Simulation summary

HSE06 hybrid DFT run on monoclinic Gd8TaNb7O32 (No. 5) finished: calculated VBM–CBM gap = 5.3 eV
r²SCAN+rVV10 run on orthorhombic Ba2GeSe4 (No. 40) finished: calculated VBM–CBM gap = 2.2 eV
HSE06 hybrid DFT run on rhombohedral NaZr2N3O12 (No. 167), treated as non-magnetic finished: calculated VBM–CBM gap = 4.9 eV
HSE06 hybrid DFT run on Zn17FeW18N36 (C2/m) finished: calculated VBM–CBM gap = 1.0 eV
HSE06 hybrid DFT run on orthorhombic Bi2WO6 (No. 41) finished: calculated VBM–CBM gap = 3.1 eV
r2SCAN meta-GGA run on monoclinic Sr2P2S6 (No. 14) finished: calculated VBM–CBM gap = 3.6 eV
G0W0 with spin-orbit coupling run on Ruddlesden–Popper Sr4Ti3O10 finished: calculated VBM–CBM gap = 3.7 eV [experiment: Sr4Ti3O10 (I4/mmm): band gap 3.39 eV (film, 49.3 nm, in the basal plane, ellipsometry and reflectivity)]
HSE06 hybrid DFT run on B20 RuSi finished: calculated VBM–CBM gap = 0.8 eV [experiment: band gap 0.26 eV (electrical transport)]
HSE06 hybrid DFT run on orthorhombic Ag2CdSiTe2Se2 (No. 42) finished: calculated VBM–CBM gap = 0.9 eV
evGW0 run on TlVO3 (Pbcm) finished: calculated VBM–CBM gap = 5.1 eV
r²SCAN+rVV10 run on tetragonal RbPN2 (No. 122) finished: calculated VBM–CBM gap = 3.8 eV
r²SCANh run on CaCu2S2 (P-3m1) finished: calculated VBM–CBM gap = 2.3 eV
HSE06 hybrid DFT run on tetragonal Sb2O2Te (No. 139) finished: calculated VBM–CBM gap = 0.0 eV
HSE06 hybrid DFT run on orthorhombic Ba5(BO3)3Cl (No. 20) finished: calculated VBM–CBM gap = 5.3 eV
HSE06 hybrid DFT run on MgZn4S5 (I-4) finished: calculated VBM–CBM gap = 3.6 eV
r²SCAN+rVV10 run on Ni3Sn4 (C2/m) finished: calculated VBM–CBM gap = 0.0 eV [experiment: band gap 0 eV (metallic, no gap)]
HSE06 hybrid DFT run on orthorhombic Sr23BeHf4O32 (No. 65) finished: calculated VBM–CBM gap = 4.4 eV
r²SCAN+rVV10 run on rhombohedral Sc2CS (No. 166) finished: calculated VBM–CBM gap = 0.0 eV
r2SCAN meta-GGA run on DyNi4Al (Cmmm) (remark: 4f levels left out) finished: calculated VBM–CBM gap = 0.0 eV
HSE06 hybrid DFT run on tetragonal Ca4Bi2O (No. 139) finished: calculated VBM–CBM gap = 1.4 eV
G0W0 with spin-orbit coupling run on rhombohedral ZnGaAsS (No. 160) finished: calculated VBM–CBM gap = 2.0 eV
B3LYP run on triclinic Ba8Sr7CaBi8In8O48 (No. 1) finished: calculated VBM–CBM gap = 2.1 eV
HSE06 hybrid DFT run on rhombohedral Ba15PbZr4Ti12O48 (No. 160) finished: calculated VBM–CBM gap = 4.3 eV
r2SCAN meta-GGA run on monoclinic Mn16NiRh15Si16 (No. 8) finished: calculated VBM–CBM gap = 0.0 eV
HSE06+D3 run on Mg2TeSe (I-42d) finished: calculated VBM–CBM gap = 3.5 eV
HSE06 hybrid DFT run on orthorhombic Ca5Zr3F22 (No. 18) finished: calculated VBM–CBM gap = 7.8 eV
r²SCAN+rVV10 run on rhombohedral SnTe finished: calculated VBM–CBM gap = 0.2 eV [experiment: SnTe (Fm-3m): band gap 0.18 eV]
DD-RSH-CAM with spin-orbit coupling run on rhombohedral CuSbS3 (No. 148) finished: calculated VBM–CBM gap = 1.1 eV
r2SCAN meta-GGA run on monoclinic Y5Ir2O12 (No. 12) finished: calculated VBM–CBM gap = 0.1 eV
HSE06 hybrid DFT run on triclinic La5C2Cl9 (No. 2) finished: calculated VBM–CBM gap = 2.4 eV
HSE06 hybrid DFT run on tetragonal Ba3Sc2O5Se (No. 123) finished: calculated VBM–CBM gap = 3.4 eV
HSE06 hybrid DFT run on Ca2ZnS3 (Cc) finished: calculated VBM–CBM gap = 3.6 eV